r2SCAN+U run on Li2VO3 in C2/c finished: bulk modulus B = 114 GPa
r2SCAN+U+rVV10 run on KFeSiO4 in P21 finished: highest longitudinal piezoelectric stress constant = 1.05 C m⁻², d33,max = 11.5 pC/N, largest shear piezoelectric strain constant = 17.1 pC/N, dh = 9.7 pC/N, lowest principal piezoelectric d coefficient (E ∥ polar axis) = -6.2 pC/N, largest transverse piezoelectric stress coefficient e31,f of a film clamped in plane = 0.74 C m⁻²
r2SCAN, Reuss's bound at 300 K run on Al8Si15As9 in P-4m2, No. 115 finished: bulk modulus in the Reuss approximation at room temperature from the r2SCAN meta-GGA = 81.7 GPa
DFT (r2SCAN) run on Ba2Zn5O7 in Pmn2_1, No. 31 finished: magnetic moment = 0.00 μB/atom
r2SCAN+D4 run on Ge2SeS in P2_1/m, No. 11 finished: minimum directional electron effective mass = 0.29 m_0, m*e along the heaviest axis = 0.75 m_0, splitting between the lowest and next conduction bands at the conduction band minimum = 1.16 eV, minimum interband spacing to the next-higher band over near-edge electron states = 0.00 eV, energy of the lowest opposite-spin conduction state above the conduction band minimum = 0.00 eV, mh* along the lightest direction = 0.46 m_0
DFT (r2SCAN) run on Rb6MgTl6Sn6 in R-3 finished: formation enthalpy = -0.22 eV/atom
DFT (r2SCAN) run on BaZn3GeN4 in Cm, (010) surface finished: γ_surf = 1.31 J m⁻²
DFT (r2SCAN) run on scandium monoxide in P6_3/mmc, No. 194 finished: magnetic moment = 0.00 μB/atom
DFT (r2SCAN) run on CrSi2-type WAl2 in P6_222, No. 180 finished: formation enthalpy = -0.02 eV/atom
r2SCAN with the gap of HSE06, with independent particles run on 2H-LiNbS2 in P63/mmc finished: extinction coefficient κ of the film at a wavelength of 248 nm = 1.42, real part of the film's complex refractive index at 248 nm = 3.44
r2SCAN+U run on Ni2Cr2Ge2O9 in P-3c1 finished: D_calc = 5.81 g/cm^3, signed distance to the hull of all other phases (positive above) = 60 meV per atom
an optimally tuned hybrid (PBE-based) run on Y2Ti3O9 in P212121 finished: tuned short-range Fock exchange fraction α = 21.3 %, spread Ω of the Wannier function used in the optimal tuning = 1.12 Å²
DFT (r2SCAN) run on CuIn3S4 in R3m, No. 160 finished: formation enthalpy = -0.58 eV/atom
r2SCAN+U run on Cr3TiO6 in P1 finished: D_calc = 4.99 g/cm^3, signed distance to the hull of all other phases (positive above) = 19 meV per atom
Boltzmann equation in r2SCAN run on CdIr2Se4 in Fd-3m, No. 227, temperature: 300 finished: average κL (r2SCAN, 300 K) = 15.2 W/m-K, lowest principal lattice thermal conductivity at room temperature from the phonon Boltzmann equation with r2SCAN force constants = 15.24 W/m-K, anisotropy factor κ_lat(max)/κ_lat(min) at room temperature from the BTE with the r2SCAN meta-GGA = 1.00, mean phonon Γ/ω at room temperature (r2SCAN BTE) = 0.45 %, coherence fraction κC/(κP + κC) at room temperature from r2SCAN BTE calculations = 1.28 %
r2SCAN+rVV10 run on NaBiO2 in C2/c, No. 15 finished: bulk modulus B = 54 GPa
DFT (r2SCAN) run on KC6 in P6/mmm, No. 191, spin-orbit: if heavy finished: logarithmic moment ω_log of the Eliashberg spectral function at the r2SCAN level, after any spin-orbit correction = 45.9 meV, clean-limit London penetration depth (r2SCAN, with any spin-orbit correction) = 50 nm, r2SCAN superconducting coherence length in the clean limit, including any spin-orbit correction = 86 nm, relative width of the superconducting gap distribution on the Fermi surface in r2SCAN, with any spin-orbit coupling correction = 58 %, λ⟨ω²⟩ (r2SCAN, with any SOC correction) = 6551 meV²
DFT (r2SCAN) run on MgCd2ZnSb4 in Pc, No. 7, (100)-oriented surface finished: γ_surf = 0.41 J m⁻²
Boltzmann equation in r2SCAN run on hafnium germanate in I4_1/amd, No. 141, temperature: 300 finished: BTE-calculated mean phonon thermal conductivity κph at room temperature using the r²SCAN functional = 12.93 W/m-K, lowest principal lattice thermal conductivity at room temperature from the phonon Boltzmann equation with r2SCAN force constants = 12.24 W/m-K, anisotropy factor κ_lat(max)/κ_lat(min) at room temperature from the BTE with the r2SCAN meta-GGA = 1.17, mean phonon Γ/ω at room temperature (r2SCAN BTE) = 1.38 %, coherence fraction κC/(κP + κC) at room temperature from r2SCAN BTE calculations = 2.87 %
DFT (PBEsol) run on Sc2Pt6B in Fm-3m finished: formation enthalpy = -0.96 eV/atom
DFT (r2SCAN) run on MgSnO2F2 in Pmma, No. 51 finished: signed distance to the hull of all other phases (positive above) = 37 meV per atom
r2SCAN+rVV10 run on Cd8Te7Se in F-43m, No. 216 finished: aa component of the lattice thermal conductivity tensor at room temperature (BTE with r2SCAN force constants) = 3.76 W/m-K, phonon thermal conductivity along b at room temperature from r²SCAN Boltzmann transport calculations = 3.76 W/m-K, κph ∥ c (300 K, BTE, r2SCAN) = 3.76 W/m-K, phonon MFP at 50% of cumulative κL at room temperature from the Boltzmann transport equation with r2SCAN = 112.2 nm, lattice contribution to the thermal conductivity at room temperature (directional average, single isotope per element, r2SCAN + BTE) = 3.81 W/m-K, four-phonon scattering fraction for heat-carrying modes at room temperature from the Boltzmann transport equation with r2SCAN = 30.8 %
DFT (r2SCAN) run on CaInSi in P3m1, (10-11) surface finished: γ_surf = 0.60 J m⁻²
DFT (r2SCAN) run on CsK3O in P-3m1, No. 164 finished: formation enthalpy = -0.65 eV/atom
r2SCAN+rVV10 run on AlPTe4 in P-42c, No. 112 finished: magnetic moment = 0.00 μB/atom
DFT (r2SCAN) run on lithiated spinel lithium cobalt oxide finished: shear elastic modulus = 110 GPa, Young's modulus of elasticity = 273 GPa [observed: LiCoO2 (R-3m): shear modulus = 80 GPa (pulse-echo ultrasound), Young's modulus = 191 GPa (nanoindentation)]
DFT (r2SCAN) run on Ni2Al3Ge in Pn-3m, No. 224 finished: shear elastic modulus = 61 GPa, Young's modulus of elasticity = 159 GPa
DFT (PBEsol) run on LiTa4C4 in I4/m finished: formation enthalpy = -0.54 eV/atom
HSE06 with spin-orbit coupling where it matters, at 300 K run on beryllium perrhenate in P-3m1, No. 164 finished: density of states effective mass of holes calculated with the HSE06 hybrid functional = 5.02 m_0
DFT (r2SCAN) run on GdLuO2(O2) in Cm, No. 8 finished: shear elastic modulus = 59 GPa, Young's modulus of elasticity = 158 GPa
DFT (r2SCAN) run on CsNpO4 in Pbcm, No. 57 finished: D_calc = 6.53 g/cm^3, crystal binding energy relative to isolated atoms = 5.36 eV/atom
DFT (r2SCAN) run on AuGe in Pmma, No. 51 finished: root mean square Fermi velocity = 7.32 10⁵ m/s, plasma frequency ωp along a = 4.64 eV, intraband plasma frequency for b-axis polarisation = 3.75 eV, ωp,c = 1.06 eV